DFT results

formula & space group & case & theory & remark & static relative permittivity & measured \\
\hline
MgCd4Te2S3 & Cm & - & r²SCAN & doubtful & 9.4 & - \\
scheelite-type calcium molybdate & - & (110) biaxial strain, ε$_∥$ = +3%, ε$_⊥$ = 0 & GGA-PBEsol & - & 13.6 & unstrained CaMoO4 (I41/a): static permittivity = 9.5 (ceramic, microwave frequency, sintered with Y2O3-Li2O aid) \\
F$_6$HfSr & R-3m, #166 & - & r²SCAN & - & 25.4 & - \\
CdO$_8$Sn$_3$Zn & Cm, #8 & +1.5% [010] uniaxial strain, lateral dimensions fixed & r²SCAN & - & 11.4 & - \\
rutile germanium dioxide & P4$_2$/mnm, #136 & uniaxial strain ε = -2% along [110] & r²SCAN & - & 12.4 & unstrained GeO2 (P42/mnm): static permittivity = 14.5 (single crystal, in the basal plane, infrared reflectance) \\
CdN$_2$Si & I-42d, #122 & (001) biaxial strain, ε$_∥$ = +2.4%, ε$_⊥$ = 0 & r²SCAN & - & 12.6 & - \\
anticotunnite lithium sulfide & - & (100)-plane biaxial strain: -1% & GGA-PBEsol & - & 13.0 & - \\
lithium platinate & C2/m, #12 & - & GGA-PBEsol & - & 19.2 & - \\
InN$_4$Sc$_2$Y & R-3m, #166 & - & GGA-PBEsol & - & 52.2 & - \\
CdF$_6$Sn & P312, #149 & - & r²SCAN & - & 5.8 & - \\
Li2Tl2STe2Se & C2 & - & GGA-PBEsol & doubtful & 15.4 & - \\
Fr2CsK3Cl6 & C2/m & - & r²SCAN & - & 5.4 & - \\